According to PBE0, P substituting for O in delafossite silver aluminum oxide (space group R3̄m) (substituted fraction x = 1/26) (remark: doubtful: the run may have ended in a false, metastable or unconverged electronic or spin state) has a theoretical max. energy gap near E_F of 1.292 eV and a theoretical E_gap (HOMO-LUMO) of 0.000 eV. When undoped AgAlO2 (3-layer polytype, R-3m) is measured, the band gap is 3.2 eV (powder, diffuse reflectance).

At the HISS level, a (010) slab of scandium vanadate (space group P2/c) (10.4 Å thick) shows a theoretical band gap of 4.5 eV. Experiment gives bulk ScVO4 (I41/amd) an optical gap of 3.49 eV (77 K, lowest band of the luminescence excitation spectrum).